First-principles data

hybrid DFT (HSE06) run on Rb2S5 (space group P212121, orthorhombic) finished: calculated least direct gap = 2.85 eV
DFT (r2SCAN) run on CdAlSbSe (space group R3m, rhombohedral) finished: formation energy = -0.55 eV per atom
the RPA on formation and cohesion (on r2SCAN's orbitals) run on Rb2GeS3 (space group C2/m, monoclinic) finished: formation energy by the RPA = -1.14 eV per atom
r2SCAN+U run on Ba3Ti4O9 (space group C2, monoclinic) finished: volume = 13.5 Å³ per atom
DFT (r2SCAN) run on Bi2O2Te (space group I4/mmm, tetragonal) finished: volume = 20.4 Å³ per atom
DFT (r2SCAN) run on MgZr5N6 (space group C2/m, monoclinic) finished: density = 6.62 g/cm³, energy above competing phases = 17 meV/atom, cohesive energy = 6.75 eV/atom, states at Fermi level = 0.26 per eV per atom
AFQMC on cohesion (with the RPA's size correction) run on Li2O (space group Pnma) finished: cohesive energy by AFQMC = 3.96 eV per atom, share of the cohesive energy that comes from correlation = 36 %; vs experiment: Li2O (Fm-3m): cohesive energy 278.83 kcal/mol (single crystal, atomization enthalpy at 298.15 K)
DFT (r2SCAN) run on La2MoO6 (space group I-42m, tetragonal) finished: volume = 16.6 Å³ per atom; vs experiment: volume 14.85 Å³/atom (diffraction)
DFT (r2SCAN) run on Ag2ZrTeO6 (space group R-3) finished: shear modulus = 74 GPa, Young's modulus = 195 GPa
DFT-PBEsol run on MgCoGe (space group P4/nmm, tetragonal) finished: bulk modulus = 101 GPa
DFT (r2SCAN) run on Li2PtAl (space group F-43m, cubic) finished: density of Pt d states at the Fermi level = 0.264 per eV per Pt atom
DFT (r2SCAN) run on NaMoO3F (space group P21/m, monoclinic) finished: volume = 13.4 Å³ per atom